TlTeF5 (P1); HSE06; calculated minimum direct energy gap 6.42 eV
KClO4 (perchlorate of potash) (Fmm2); PBE; calculated minimum direct energy gap 5.64 eV [measured: KClO4 (Pnma): band gap = 6.0 eV (approximate value)]
PrTaO4 (praseodymium orthotantalate) (P2/c); HSE06 (remark: 4f levels left out); calculated minimum direct energy gap 6.05 eV
MnVI4 (Imma); r2SCAN+rVV10; calculated minimum direct energy gap 1.77 eV
SrMgMn2Ge2 (P4/nmm); r2SCAN; calculated minimum direct energy gap 0.14 eV
CsBeAuS2 (Cccm); HSEsol; calculated minimum direct energy gap 1.76 eV; density 5.69 g/cc
ZrS4 (P4/nbm); HSEsol; calculated minimum direct energy gap 1.73 eV; density 3.60 g/cc; formation energy with respect to competing phases 98 meV/atom
Ba2SrWO6 (R-3); HSEsol; calculated minimum direct energy gap 4.50 eV; density 6.95 g/cc; formation energy with respect to competing phases -38 meV/atom
BiCuTeBr2 (Pnma); HSEsol; calculated minimum direct energy gap 1.75 eV; bandgap calculated with spin–orbit coupling (SOC) 1.25 eV; density 6.83 g/cc; formation energy with respect to competing phases 28 meV/atom
ordered RbI0.8Br0.2 (I4/m); HSE06; calculated minimum direct energy gap 4.95 eV
LuMg2TaO6 (Cm); HSE06; calculated minimum direct energy gap 4.06 eV; density 6.76 g/cc; formation energy with respect to competing phases 167 meV/atom
KBe2(BO3)F2 (R32); HSE06; calculated minimum direct energy gap 8.13 eV [measured: optical gap = 8.43 eV (UV absorption edge)]